First-principles data

| crystal | theory | average volume per atom [Å^3/atom] | experiment |
|---|---|---|---|
| matlockite-type BaFI | PBEsol+D3 | 27.5 | volume 28.74 Å³/atom (diffraction) |